Simulation summary

| Crystal | Space group | System | expt. | Theory | Remark | Result |
|---|---|---|---|---|---|---|
| NbGe₂ (niobium digermanide) | Pnma, orthorhombic | - | NbGe2 (P6222): formation enthalpy -20.8 kcal/mol, or -0.301 eV/atom (298 K) | PBE | - | formation energy -0.26 eV per atom |
| Co₄Rh₃Al₇ | P3m1, trigonal | - | - | SevenNet-l3i5 (machine-learned potential) | - | elastic constant C44 47.29 GPa; Poisson's ratio (Hill average) 0.359; longitudinal speed of sound in a polycrystal 5.760 km/s; transverse speed of sound in a polycrystal 2.702 km/s; elastic Debye temperature 376.7 K |
| W4MoN5 | Cm | - | - | r2SCAN | - | volume 10.2 Å³ per atom |
| BaSrRu2O6 | Imm2 | - | - | HSEsol | - | magnetic moment 0.40 μB per atom |
| BaCuGaP₂ | I4̄m2, tetragonal | under uniaxial strain of +1% in the [100] direction | - | PBE | doubtful | density of states within about 0.2 eV of the Fermi level 0.107 states/eV per atom |
| FeCoB | Amm2, orthorhombic | under uniaxial strain of -1.5% in the [100] direction | - | PBE | - | lattice constant a 6.990 Å; lattice constant b 4.256 Å; lattice constant c 7.098 Å; density 7.900 g/cm³; mean distance to the nearest neighbour 2.087 Å; shortest distance from Fe to its first shell of neighbours 2.150 Å |
| 3R-gallium monoselenide | - | (0001) in-plane biaxial strain of -0.75% | - | MACE-MPA-0+D3(BJ) (machine-learned potential) | - | lowest optical phonon at the zone centre (negative if imaginary) 58.29 cm⁻¹ |
| HfVSe₄ | - | sheet | - | PBE | doubtful | work function 5.14 eV |
| Cs2CdSe2O6 | R-3m | on the lattice of Rb2CdSe2O6 | - | LDA | - | lowest optical phonon at the zone centre (negative if imaginary) 83.74 cm⁻¹; mean electronic relative permittivity 3.737; long-wavelength refractive index (mean over directions) 1.933; birefringence (extraordinary less ordinary index) -0.139 |
| Ca₂BiNbO₆ | I4/m, tetragonal | - | - | PBEsol | - | hole mass (harmonic mean over directions) 0.439 m_e |
| Zr2Pt2SSe7 | P3m1 | - | - | optB86b-vdW | - | density of states within about 0.4 eV of the Fermi level 0.195 states/eV per atom |
| SiO2 | P6422 | -0.75% uniaxial strain along [1-100] | - | PBEsol | - | energy relative to the unstrained cell 0.339 meV/atom; uniaxial stress, positive in tension -0.914 GPa |
| In₄Te₂SeS | P3m1, trigonal | strained +6.75% in shear between [0001] and [11̄00] | - | PBE+D3(BJ) | - | energy relative to the unstrained cell 2.993 meV/atom; shear stress 0.119 GPa |
| Sr4Co6SO16 | Fmm2 | - | - | PBE+U | - | volume 16.1 Å³ per atom |
| LaMnCo | Imma, orthorhombic | (001) in-plane biaxial strain of +3% | - | LDA (VWN) | - | density of states within about 0.2 eV of the Fermi level 0.953 states/eV per atom; spin polarisation near the Fermi level -13.93 %; largest spin moment on one atom 2.761 μB |
| Cr2OSeCl2 | Pmm2 | on the lattice of Cr2OSeBr2 | - | rev-vdW-DF2 | - | mean distance to the nearest neighbour 2.263 Å; mean distance from the Cl site to its 2 nearest neighbours 2.385 Å |
| Nb₂VN₃ | P6̄m2, hexagonal | +3.6% (0001) biaxial strain, out-of-plane dimension fixed | - | CHGNet 0.3.0 (machine-learned potential) | - | energy relative to the unstrained cell 44.85 meV/atom; mean in-plane stress, positive in tension 17.76 GPa |
| ZnSiN₂ (zinc silicon nitride) | P3m1, trigonal | - | - | PET-OMAD-S (machine-learned potential) | without LO-TO splitting | highest zone-center phonon 1004 cm⁻¹ |
| hexagonal InGaO₃ | - | - | a = 3.31, c = 12.039 Å (database record of J. Inorg. Nucl. Chem. 30) | PBEsol | - | lattice constant a 3.329 Å; lattice constant c 12.06 Å; density 6.672 g/cm³; mean distance to the nearest neighbour 1.992 Å; shortest distance from Ga to its first shell of neighbours 1.922 Å; longest distance from Ga to its first shell of neighbours 1.963 Å |
| PbRuO₃ | I4/mcm, tetragonal | - | - | PBEsol | - | density of states within about 0.4 eV of the Fermi level 0.622 states/eV per atom; spin polarisation near the Fermi level -23.39 %; largest spin moment on one atom 0.895 μB |
| Tl₂Se (dithallium selenide) | P6₃/mmc, hexagonal | under 0.5 GPa pressure | - | PBE | - | volume 30.0 Å³ per atom |
| AuInSn3 | Cc | +1% biaxial strain in the (100) plane | - | revPBE | - | density of states within about 0.2 eV of the Fermi level 0.448 states/eV per atom; mean in-plane stress, positive in tension 0.636 GPa |
| PtNiGe2 | Pmc21 | +3.6% biaxial strain in the (001) plane | - | PBEsol | doubtful | energy relative to the unstrained cell 17.98 meV/atom |
| FeCo₂NiB₂ | Cm, monoclinic | (001) in-plane biaxial strain of +2% | - | PBE | - | volume 9.0 Å³ per atom |
| CuZnSSe | P3m1, trigonal | (101̄0) in-plane biaxial strain of -2% | - | PBE | - | lattice constant c 6.404 Å; density 4.933 g/cm³; mean distance to the nearest neighbour 2.316 Å; shortest distance from S to its first shell of neighbours 2.279 Å; longest distance from S to its first shell of neighbours 2.342 Å; strain normal to the (10-10) plane 2.240 % |
| FeAs (iron monoarsenide) | F4̄3m, cubic | - | FeAs (Pnma): volume 13.81 Å³/atom (diffraction) | PBEsol | - | volume 17.3 Å³ per atom |
| GeBiInTe4 | - | sheet | - | PW91 | doubtful | electron affinity 4.95 eV |
| HfPtSe2Te2 | Pm | -4.5% biaxial strain in the (100) plane | - | PBE+D3(BJ) | - | lattice constant a 6.472 Å; lattice constant b 3.662 Å; lattice constant c 5.943 Å; density 9.297 g/cm³; mean distance to the nearest neighbour 2.619 Å; shortest distance from Pt to its first shell of neighbours 2.589 Å |
| MnCoPt₆ | P4/mmm, tetragonal | - | - | r2SCAN | - | density of states within about 0.2 eV of the Fermi level 0.721 states/eV per atom; spin polarisation near the Fermi level 1.48 %; largest spin moment on one atom 4.091 μB |
| Ta₂TiVC₄ | P2/m, monoclinic | +3% (001) biaxial strain, out-of-plane dimension fixed | - | MACE-MPA-0 (machine-learned potential) | - | energy relative to the unstrained cell 40.67 meV/atom; mean in-plane stress, positive in tension 19.42 GPa |
| Al₃P₂As | P3m1, trigonal | - | - | LDA | - | electron effective mass 0.32 electron masses |
| InScN2 | R3m | - | - | LDA | - | hole mass (harmonic mean over directions) 0.920 m_e |